When ScInO₃ (R3c, No. 161) is calculated with PBEsol (remark: doubtful), the conduction-band effective mass is 0.39 m0.

We ran PBEsol on Na₆SiWO₈ (P2, No. 3) (under biaxial strain of -1% in the (100) plane) and found that its atomic volume is 11.5 Å^3/atom.

In the lab, unstrained LaAlO3 (R-3c) shows a band gap of 5.6 eV (single crystal, optical measurement). When cubic LaAlO3 (Pm-3m) (+2% biaxial strain in the (111) plane, other dimensions held) is calculated with PW91, the calculated bandgap energy is 3.46 eV.

When InGa₃Al₂N₆ (Cm, No. 8) (under biaxial strain of +1% in the (001) plane) is calculated with HSE06@PBE, the calculated bandgap energy is 2.82 eV.

We ran PBEsol on Na₆CSe (P-6m2, No. 187) and found that its formation energy from the elements is 0.15 eV/atom.

When SnSi₂ (P6/mmm, No. 191) is calculated with PBEsol (remark: doubtful: it includes the strain energy of another functional's geometry), the formation energy from the elements is 0.36 eV/atom.

We ran LDA on SrCaSn₂O₆ (P4/mmm, No. 123) and found that its conduction-band effective mass is 0.19 m0.

We ran PBE on Al₃PAs₂ (P3m1, No. 156) (+3% shear deformation between [11-20] and [0001]) and found that its calculated min. direct gap is 1.954 eV.

We ran revPBE+D3(BJ) on ZnSnPAs (Pmm2) (+0.5% uniaxial strain along [010]) and found that its strain energy E_s is 0.175 meV atom⁻¹ and its stress along the uniaxial loading direction (positive for tension) is 0.489 GPa.

We ran PBE on Rb₃Na₂Br₅ (I4/mmm, No. 139) (+4.5% (001) biaxial strain, out-of-plane dimension fixed) and found that its direction-averaged hole mass m_h (harmonic mean) is 2.041 m0, its strain energy E_s is 13.30 meV atom⁻¹ and its mean in-plane stress (negative in compression) is 1.087 GPa.

When AgFeC₂O₆ (R-3, No. 148) is calculated with r²SCAN (remark: not the ground state), the net spin moment is 0.50 μ_B/atom.

When TiTa2NbO8 (Imm2) is calculated with PBEsol, the DOS within ~0.4 eV of E_F is 0.499 states/eV per atom and the spin polarisation in the vicinity of the Fermi level is 9.83 %.

We ran GFN1-xTB (tight binding) on In₃Ga₂As₅ (I-4m2, No. 119) and found that its atomic volume is 25.7 Å^3/atom.

We ran EAM (force field) on Fe₆CuNi (P4/mmm, No. 123) and found that its atomic volume is 11.8 Å^3/atom.

When SiC (R-3m, No. 166) is calculated with PET-OMAD-S (machine-learned potential), the minimum optical phonon frequency ω_min at the Γ point (imaginary modes negative) is 156.5 cm^-1.

When HfTi₃VN₅ (Cm, No. 8) is calculated with r²SCAN, the shortest Hf–neighbor distance in the first coordination shell is 2.133 Å and the longest center-to-vertex distance in the Hf coordination polyhedron is 2.209 Å.

We ran r²SCAN on ScAl2GaO6 (R3) (+2.25% shear strain between [1-100] and [0001]) and found that its average nearest-neighbor distance is 1.895 Å, its shortest Al–neighbor distance in the first coordination shell is 1.854 Å and its longest center-to-vertex distance in the Al coordination polyhedron is 1.999 Å.

When SnZnO₂ (P3m1, No. 156) (under an applied pressure of 10 GPa) is calculated with revPBE, the atomic volume is 14.1 Å^3/atom.

Experiment gives Mg0.5Zn0.5O (alloy) a band gap of 4.5 eV (film, metastable solid solution). When MgZnO2 (P3m1) (-1.5% biaxial strain in the (0001) plane) is calculated with HSE06@PBE, the calculated bandgap energy is 3.60 eV.

We ran PBE on PbRuO₃ (Pm-3m, No. 221) and found that its formation energy from the elements is -0.90 eV/atom.

We ran SCAN on TaTi₂SnSe₈ (P2/m, No. 10) (+3.38% shear deformation between [100] and [010]) and found that its DOS within ~0.4 eV of E_F is 0.301 states/eV per atom.

We ran AM05 on TiWO₅ (Pm, No. 6) and found that its calculated min. direct gap is 1.594 eV.

We ran PBE on PtCu₂Al (R-3m, No. 166) (remark: doubtful: it includes the strain energy of another functional's geometry) and found that its formation energy from the elements is -0.15 eV/atom.

When SnSi₅N₈ (R-3m, No. 166) is calculated with GFN1-xTB (tight binding), the atomic volume is 9.3 Å^3/atom.

We ran PBE on NbAl₂ (Fm-3m, No. 225) and found that its mean carrier speed at the Fermi energy is 3.732 10⁵ m/s.

We ran PBEsol on LaBiIn2O6 (P-3m1) and found that its lattice parameter along the a axis is 3.772 Å, its unit-cell parameter c is 12.44 Å, its D_calc is 7.296 g cm⁻³ and its average nearest-neighbor distance is 2.170 Å.

We ran PBE on Zn₂Ga₃AlO₈ (R-3m, No. 166) (under biaxial strain of +0.75% in the (0001) plane) and found that its calculated min. direct gap is 2.869 eV.

We ran AM05 on LaTiO₂S (P4/mmm, No. 123) and found that its atomic volume is 14.8 Å^3/atom.

We ran PET-MAD-S 1.6 (machine-learned potential) on HfTiN₂ (P-6m2, No. 187) and found that its formation energy from the elements is -1.89 eV/atom.

When Fe6CoPd (Amm2) is calculated with PET-OMat-S (machine-learned potential), the minimum optical phonon frequency ω_min at the Γ point (imaginary modes negative) is 119.2 cm^-1.

When MgLaLuO₄ (I4mm, No. 107) is calculated with SevenNet-0 (machine-learned potential) (remark: without LO-TO splitting), the highest-frequency Γ mode without LO–TO splitting is 758 cm^-1.

When Fe₂PtNi (Pmmm, No. 47) is calculated with RPBE, the formation energy from the elements is -0.18 eV/atom.